First-principles data

compound, symmetry, case, theory, remark, result, measured
gamma-Ag3SI, -, -, vdW-DF-cx, -, volume 23 Å³/atom, volume 23.06 Å³/atom (diffraction)
SnGeSi2O8, Imm2, -2% biaxial strain in the (001) plane, SevenNet-l3i5 (machine-learned potential), -, volume 9 Å³/atom, -
In5AlP6, P-4m2, -, LAK, -, hole mass (harmonic mean over directions) 0.252 m_e, -
YInGa2N4, I-4, -, r2SCAN, -, calculated smallest direct gap 1.917 eV, -
HfZrCN, P4/mmm, at 4.5 GPa, PBEsol, -, change in volume -1.651 %, -
NbW2ReS8, Pmm2, -, rev-vdW-DF2, -, volume 18 Å³/atom, -
KBiTe2, R-3m, -, HSE06@PBE, -, calculated band gap 1.6 eV, -
ZnSnO2, P4/nmm, -, SevenNet-l3i5+D3(BJ) (machine-learned potential), -, lowest optical phonon at the zone centre (negative if imaginary) 16.42 cm⁻¹, -
LiAgCl2, R-3m, "-3% uniaxial strain along [0001], other dimensions held", PBE0@PBE, -, calculated band gap 4.9 eV, -
cubic BaTiO3, Pm-3m, +1.5% uniaxial strain along [001], WC, doubtful, hole mass (harmonic mean over directions) 1.171 m_e, -
HfCr2N3, I4/mmm, -, PBEsol, -, density of states within about 0.2 eV of the Fermi level 0.464 states/eV per atom; spin polarisation near the Fermi level 36.16 %; largest spin moment on one atom 2.549 μB, -
Sn2GeSi, Pm, "-3% uniaxial strain along [001], other dimensions held", r2SCAN, -, calculated band gap 0.0 eV, -
Zr3SiGe2O12, P2, -, PBEsol, doubtful: it includes the strain energy of another functional's geometry, energy of formation -2.6 eV/atom, -
CsNaLi2Cl6, P4/mmm, at 4.5 GPa, vdW-DF2, -, calculated band gap 0.0 eV, -
perovskite RbMnF3, -, "+2.4% biaxial strain in the (001) plane, other dimensions held", PBE, -, net moment 0.0 μB/atom, -
SiC, C2/m, -, PET-OMat-S (machine-learned potential), -, volume 11 Å³/atom, "SiC (24-layer polytype, R3m): volume 10.37 Å³/atom (diffraction)"
Pb3SnTi2O9, Cmmm, -, mBJ, -, calculated smallest direct gap 3.015 eV, -
In3GaP4, P-4m2, -1.6% biaxial strain in the (001) plane, PBE, -, volume 25 Å³/atom, -
CdHgSe2, P-4m2, -, PBE, -, density 6.474 g/cm³; mean distance to the nearest neighbour 2.689 Å; lattice constant a 4.408 Å; lattice constant c 6.216 Å; mean distance from the Se site to its 4 nearest neighbours 2.697 Å, -
α-Zr, P6_3/mmc, -, PBE, -, elastic constant C33 164.6 GPa; elastic constant C44 25.71 GPa; Poisson's ratio (Hill average) 0.338; longitudinal speed of sound in a polycrystal 4.638 km/s; transverse speed of sound in a polycrystal 2.296 km/s; elastic Debye temperature 268.3 K, "C33 166 GPa (hexagonal, single crystal, 298 K), C44 33.4 GPa (single crystal), Poisson's ratio 0.332 (single crystal, Hill average of measured single-crystal constants), longitudinal speed of sound 4.77 km/s (ultrasonic), transverse speed of sound 2.25 km/s (polycrystal, 293 K), Debye temperature 291 K (calorimetric, low-temperature limit)"
NaCl-type CuO, -, on the lattice of NiO, PBE, -, mean Fermi velocity 4.615 10⁵ m/s; shear modulus (Hill average) 39.81 GPa; elastic constant C44 48.24 GPa; transverse speed of sound in a polycrystal 2.374 km/s; elastic Debye temperature 380.2 K, "unstrained CuO (C2/c): shear modulus 47 GPa (polycrystal, measured elastic data extrapolated to full density), Debye temperature 390 K (calorimetric, low-temperature heat capacity)"
Cr3Fe3Ga2C2, P-4m2, -, MACE-MPA-0 (machine-learned potential), -, lowest optical phonon at the zone centre (negative if imaginary) 88.38 cm⁻¹, -
Mo2S3Se, P3m1, +3.6% shear strain between [11-20] and [0001], GFN1-xTB (tight binding), doubtful: it relaxed to a cell whose proportions differ from the given one's by over 8%, mean electron mass 0.81 m_e, -
WS2, -, "nanosheet, -1% biaxial strain in its plane", GFN1-xTB (tight binding), -, calculated band gap 0.0 eV, -
L10 NiFe, P4/mmm, -0.75% uniaxial strain along [001], EAM (force field), without LO-TO splitting, top optical phonon 519 cm-1, -
GeSi3, R3m, +1.2% uniaxial strain along [0001], GFN1-xTB (tight binding), doubtful: the gap is so narrow that the bands may be inverted, mean electron mass 0.31 m_e, -
cadmoselite (CdSe), -, -, r2SCAN+D3(BJ), -, elastic constant C33 84.72 GPa; elastic constant C44 12.47 GPa; Poisson's ratio (Hill average) 0.377; longitudinal speed of sound in a polycrystal 3.624 km/s; transverse speed of sound in a polycrystal 1.610 km/s; elastic Debye temperature 177.0 K, "C33 83.6 GPa (single crystal, 298 K), C44 13.15 GPa (single crystal, 300 K), Poisson's ratio 0.37, longitudinal speed of sound 3.86 km/s (single crystal, 300 K, piezoelectrically active mode), transverse speed of sound 1.59 km/s, Debye temperature 180 K"
Zr3VC4, Pm-3m, -2% biaxial strain in the (110) plane, r2SCAN, -, "density of states within about 0.2 eV of the Fermi level 0.313 states/eV per atom; energy relative to the unstrained cell 16.89 meV/atom; mean in-plane stress, positive in tension -11.33 GPa", -
BaPbTiSnO6, P4_2/mmc, -1.6% uniaxial strain along [001], RPBE, doubtful, hole mass (harmonic mean over directions) 1.440 m_e, -
AuCu3Sn4, P-3m1, -, r2SCAN, -, density of states within about 0.2 eV of the Fermi level 0.330 states/eV per atom, -
Ag5Cl4Br, C2/m, +3% biaxial strain in the (001) plane, MACE-MPA-0 (machine-learned potential), -, "energy relative to the unstrained cell 3.023 meV/atom; mean in-plane stress, positive in tension 0.658 GPa", -
SnSiC2, P6_3mc, -0.75% uniaxial strain along [11-20], PBEsol, -, mean transverse strain 0.144 %, -